Q: What does MACE-MPA-0 (machine-learned potential) give for In2Hf2O7 in C2/m, no. 12?
A: The cell volume per atom is 15.6 Å³ per atom.

Task: estimate the DFT (PBEsol) result for neutral hydrogen at an interstitial site (H_i) in CuRhF6 in R-3, no. 148 (32-atom supercell, elemental reference states).
Answer: ΔE_f -1.19 eV

Q: What does r2SCAN+rVV10 give for substitutional gold on the germanium site (Au_Ge) in CaIrO3-type magnesium metagermanate (site fraction 1/6)?
A: The total spin moment per cell is 1 Bohr magnetons and the maximum local spin moment is 0.392 Bohr magnetons.

Task: estimate the PBEsol0 result for a neutral phosphorus vacancy (V_P) (site 3 of 6) in Al7P6As in R3m, no. 160 (simulation box of 56 atoms) (remark: doubtful).
Answer: calculated largest E_g near the Fermi energy 0.753 eV, total spin moment per cell 0.500 Bohr magnetons and maximum local spin moment 0.042 Bohr magnetons

Task: estimate the BEEF-vdW result for substitutional tungsten on the molybdenum site (W_Mo) (3-fold site) in HfMoCN in P31m, no. 157 (site fraction 1/9) (remark: doubtful: it includes the strain energy of another functional's geometry).
Answer: substitution energy E_sub 0.16 eV

Q: What does hybrid DFT (HSE06) give for the (010) surface of BaPtAuBiSb in P21/m (9.6 Å film)?
A: The calculated VBM–CBM gap is 0.00 eV.

Q: What does DFT (r2SCAN) give for ZrN in P-62m?
A: The cell volume per atom is 13.2 Å³ per atom.
Experiment gives ZrN (Fm-3m) a volume of 11.99 Å³/atom (diffraction).

Task: estimate the DFT (r2SCAN) result for a thin film exposing the (001) face of Ag8Cu (parent-cubic {311} orientation, thickness of about 11 Å, with replacement of the outermost silver by gold).
Answer: near-Fermi-level density of states (DOS, window half-width ≈ 0.2 eV) 0.260 states/eV per atom